Simulation summary

- ScSb3Te6 (R-3m), (0001) surface: r²SCAN+D4 surface energy 0.12 J m⁻²
- Li2GeSiO2N2 (Pmn21): HSE06 formation energy per atom -1.41 eV per atom
- moissanite-6H (SiC): r²SCAN's bands fitted to HSE06's (with spin-orbit coupling) HSE06+SOC band gap of the bands used 2.91 eV
- LaTh3C2As2 (R-3m): PBEsol atomic volume 22.7 Å³/atom
- LaMgAsO (P4/nmm): HSE06 theoretical VBM–CBM gap 1.96 eV
- ordered Cd0.5Zn0.5Sb2 (P4_1), temperature: 300: Boltzmann equation in r²SCAN BTE-calculated mean phonon thermal conductivity κ_ph at 300 K using the r²SCAN functional 4.06 W/m·K, lowest directional κ_L at 300 K (r2SCAN, phonon BTE) 3.51 W/m·K, lattice thermal conductivity anisotropy ratio κ_max/κ_min at 300 K (BTE, r2SCAN) 1.23, mean phonon Γ/ω at 300 K (r2SCAN BTE) 1.35 %, wave-like tunneling fraction of the lattice thermal conductivity at 300 K from the Boltzmann transport equation with r2SCAN 2.18 %
- InAl4BiSb4 (R3m), wavelength: 940, thickness: 800, diameter: 10, bias: 2.8, gap: HSE06, bands: hse06: a photodiode's simulation (drift-diffusion, with HSE06's gap and carriers and r²SCAN's spectrum) PD bandwidth 60.65 GHz, quantum efficiency at a wavelength of 940 nm 50 %, bandwidth × quantum efficiency 30.39 GHz, J_sat 22848.8 A/cm²
- La3Al4O7 (103) (I4/mmm): r2SCAN electron work function 2.17 eV
- TiW (C2/m): r2SCAN compression modulus 182 GPa
- NaCuSb2 (Pna2_1), temperature: 900, bands: hse06, carriers: electrons, doping: 19: strained cells' levels (r²SCAN, without spin-orbit coupling) conduction-band deformation potential 1.3 eV
- BaHf(BO3)2 (R-3): r²SCAN0 (remark: without LO-TO splitting) highest-frequency Γ mode without LO–TO splitting 1302 cm-1
- CuZnO2 (P-4m2): r²SCAN+U (remark: the magnetic order is undecided) net magnetic moment μ 0.25 μB per atom
- BiGeTe3 (R-3), temperature: 900, bands: hse06, carriers: holes, doping: 19: phonons at Γ and the response to a field (r²SCAN+rVV10) DC dielectric constant specified in the AMSET settings 27.8, effective polar phonon energy 15 meV
- Bi2SnS4 (Pnma): Meep, on r²SCAN with the gap of HSE06 extinction ratio of the wire-grid polariser at a wavelength of 365 nm 64.4 dB, TM transmittance of the wire-grid polarizer at 365 nm 57 %
- KSrAg2Sb2 (P-3m1): r2SCAN compression modulus 34 GPa
- NaSc2ZrO2N2 (R-3m): r²SCAN+rVV10 formation energy per atom -2.66 eV per atom
- MgNiO3 (R-3): r2SCAN ρ_calc 4.69 g/cm³, energy above the lowest-energy combination of other phases 16 meV/atom, cohesive energy of the solid 4.72 eV per atom
- Y2TaC2 (P-3m1): r²SCAN+D4 theoretical VBM–CBM gap 0.00 eV
- NbWSi4 (P4/mmm): r2SCAN atomic volume 14.0 Å³/atom
- Mg5Ag2Sb4 (I-42m): r2SCAN compression modulus 45 GPa
- ZnGa2GeN4 (I-42m): r2SCAN formation energy per atom -0.49 eV per atom
- Ni3ZnGaGe (P-6m2), spin-orbit: if heavy: phonons alone in r²SCAN, at 300 K ρ_ph(300 K) from r2SCAN with any SOC correction 8.97 uOhm cm, r2SCAN electron mean free path at 300 K, including any spin-orbit correction 11.6 nm
- ScMgAg2 (Fm-3m): r2SCAN atomic volume 18.9 Å³/atom
- ZnAl3SiAs5 (R3m): r2SCAN ρ_calc 4.04 g/cm³, energy above the lowest-energy combination of other phases 81 meV/atom, cohesive energy of the solid 3.53 eV per atom, DOS at E_F 0.08 per eV per atom
- Pb2SiO4 (P2_1/c): B3LYP net magnetic moment μ 0.00 μB per atom
- RbDyP2O7 (P21/c): r2SCAN formation energy per atom -2.92 eV per atom
- CrTi2V2O8 (P1): r²SCAN+U (remark: without LO-TO splitting) highest-frequency Γ mode without LO–TO splitting 721 cm-1
- ZnTe2 (Pa-3): r2SCAN atomic volume 27.1 Å³/atom
- Zn2Si7P2S (P-4m2): HSE06 atomic volume 19.8 Å³/atom
- Ba2Sr2AsPH2 (P21): DD-RSH-CAM with spin-orbit coupling theoretical excess of the smallest direct bandgap over the fundamental bandgap at the DD-RSH-CAM level 0.15 eV
- monoclinic YNiO3 perovskite, double counting: following, bands: r2scan, kelvin: 600, wavelength: 633: r²SCAN+DMFT at 600 K with no U on the anions, paramagnetic, at long wavelengths zero-frequency electronic refractive index n(0) within DMFT 3.85
- LaRuSn3 (Pm-3n): r2SCAN atomic volume 23.7 Å³/atom; vs experiment: volume 23.34 Å³/atom (diffraction)